Computed values

formula	space group	case	method	calculated band gap [eV]	expt.
Ga₆B	P1	-	r2SCAN meta-GGA	0.00	-
Sc₃B₄C	R-3m	-	r2SCAN meta-GGA	0.00	-
BiAuKRb	Pbcm	-	HSE06 hybrid DFT	1.53	-
ScGe₂ (scandium digermanide)	Cmcm	non-spin-polarized	r2SCAN meta-GGA	0.00	ScGe2 (Cmcm): band gap 0 eV (a metal, no gap)
RuCu₃O₄	C2/m	-	r2SCANh	0.87	-
TlV₄LiC₄₂S₈	P3	-	r2SCAN meta-GGA	0.00	-
4H-aluminum nitride	-	-	GW (G0W0 from r2SCAN)	6.11	AlN (4H, P63mc): band gap 5.9 eV (film, 298 K, approximate value, epitaxial layer on 4H-SiC, reflectance spectra)
NiTlCs₂Cl₆	P4/mmm	-	HSE06 hybrid DFT	0.18	-